First-principles data

Ge2O8SiSn (Cmmm, orthorhombic) | DFT (PBE) | mean electron mass: 0.21 m_e
C7Si6Sn (R3m, rhombohedral) | GFN1-xTB (tight binding) | hole mass (harmonic mean over directions): 1.221 m_e
Zr2GeSiO8 (P3), +1.5% uniaxial strain along [11-20], other dimensions held | rigid-ion Morse (force field) | energy relative to the unstrained cell: 1.564 meV/atom | uniaxial stress, positive in tension: 1.538 GPa
C2N3Nb5 (Immm, orthorhombic) | PET-OMAD-S (machine-learned potential) | shear modulus (Hill average): 151.1 GPa | Young's modulus (Hill average): 386.3 GPa
Ge2Si (P3m1, trigonal), +4.5% biaxial strain in the (0001) plane | GFN1-xTB (tight binding) | energy relative to the unstrained cell: 38.88 meV/atom | mean in-plane stress, positive in tension: 5.249 GPa
Hf5N6Ti (P2/m, monoclinic) | DFT (PBEsol) | energy of formation: -1.97 eV/atom
Cl6LuY, 2D sheet, +1.5% biaxial strain in its plane | HSE06@PBE | ionization energy: 9.37 eV
fluorite-type CoSi2, -1.5% biaxial strain in the (001) plane | PET-OMat-S (machine-learned potential) | volume: 12.7 Å³/atom; vs observed: unstrained CoSi2 (Fm-3m): volume 12.87 Å³/atom (diffraction)